Calculated properties

With optB86b-vdW, we obtain for beta-dimolybdenum nitride a second-order elastic constant C33 of 404 GPa, a second-order elastic constant C44 of 54.1 GPa and a second-order elastic constant C66 of 152 GPa.
Calculations on Fe2Mo3O8 [P63mc] with HSE06 yield a local spin moment on Fe of 3.46 Bohr magnetons and a local spin moment on Mo of 0.01 Bohr magnetons. In the lab, it shows an ordered moment of 4.6 μB (for Fe, 4.2 K, neutron powder diffraction).
With BEEF-vdW, we obtain for rhombohedral manganese phosphorus triselenide [R-3] an average volume per atom of 26.0 Å3/atom.
Calculations on alpha-cesium antimony chloride [P321] with r²SCANh yield an average volume per atom of 33.8 Å3/atom. Experimentally, it has a volume of 33.68 Å³/atom (diffraction).
With optB86b-vdW, we obtain for rutile iridium oxide a local spin moment on Ir of 0.00 Bohr magnetons.
Calculations on spinel iron chromite with PBE yield a K0 of 178 GPa. Experimentally, it has a bulk modulus of 197 GPa (chromite).
With OFR2, we obtain for C54 titanium disilicide [Fddd] an isotropic modulus of rigidity of 118 GPa, an E (polycrystalline average) of 279 GPa, a polycrystalline Poisson's ratio ν of 0.186, a second-order elastic constant C11 of 330 GPa, a second-order elastic constant C12 of 26.4 GPa and a second-order elastic constant C13 of 87.4 GPa. Measurements on TiSi2 (Fddd) find a shear modulus of 116.9 GPa (single crystal, Hill average of Nakamura's measured elastic constants), a Young's modulus of 258.9 GPa (293 K) and a Poisson's ratio of 0.188 (single crystal, Hill average of Nakamura's measured elastic constants).
Calculations on tetragonal CuNd2BaO5 [P4/mbm] with HSEsol yield an electronic contribution to the dielectric constant of 4.51.
With r²SCANh, we obtain for Cs2HgSn3Se8 [P212121] a formation enthalpy of -0.75 eV/atom.
Calculations on cubic copper nitride (r2SCAN-optimized structure) with DD-r²SCANH with spin-orbit coupling yield a theoretical smallest direct gap of 1.30 eV. As measured, Cu3N (Pm-3m) has a smallest direct gap of 2.15 eV (film, deposited in pure N2 at 5.0 Pa, Tauc plot).
Calculations on monoclinic ZnNa2Ge2S6 [Cc] with r²SCAN yield a unit-cell parameter a of 7.303 Å, a cell length b of 12.384 Å, a lattice parameter c of 11.545 Å and a lattice parameter β of 100.66 degrees.
With LAK, we obtain for tetragonal sodium thioantimonate (remark: without LO-TO splitting) an ω_max(Γ) of 397 cm-1.
Calculations on orthoferrite SmFeO3 [Pnma] with r²SCAN+D4 yield an average volume per atom of 11.5 Å3/atom. Experiment gives it a volume of 11.64 Å³/atom (296 K, diffraction).
With rVV10, we obtain for orthorhombic Bi3CsSe5 [Pnma] a theoretical smallest direct gap of 0.97 eV.
With rVV10, we obtain for orthorhombic La4310 [Cmce] an average volume per atom of 12.6 Å3/atom. Experiment gives La4Ni3O10 (Cmce) a volume of 12.16 Å³/atom (diffraction).
Calculations on chalcopyrite copper gallium diselenide with vdW-DF2 yield a unit-cell parameter a of 5.869 Å and a lattice parameter c of 11.643 Å. When CuGaSe2 (I-42d) is measured, a = 5.607, c = 10.99 Å (chalcopyrite).